First-principles data

formula, symmetry, theory, average volume per atom [Å^3/atom], measured
beta-SO3, P21/c, r²SCAN, 13.9, volume = 13.78 Å³/atom (diffraction)
Ti13Si3B20, No. 187, r²SCAN, 9.7, -
KMo4Se2S6, P-1, r²SCAN, 23.2, -
BaZn(PO4)F, No. 33, r²SCAN, 15.9, -
Ni5PtZn2, I4/mmm, BEEF-vdW, 12.5, -
ordered ZnSn0.5Si0.5N2, No. 7, r²SCAN, 11.8, -
beta-AgI, P63mc, r2SCAN+rVV10, 34.6, volume = 34.03 Å³/atom (diffraction)
Zn4(NH2)2ClF5, No. 6, r²SCAN, 12.7, -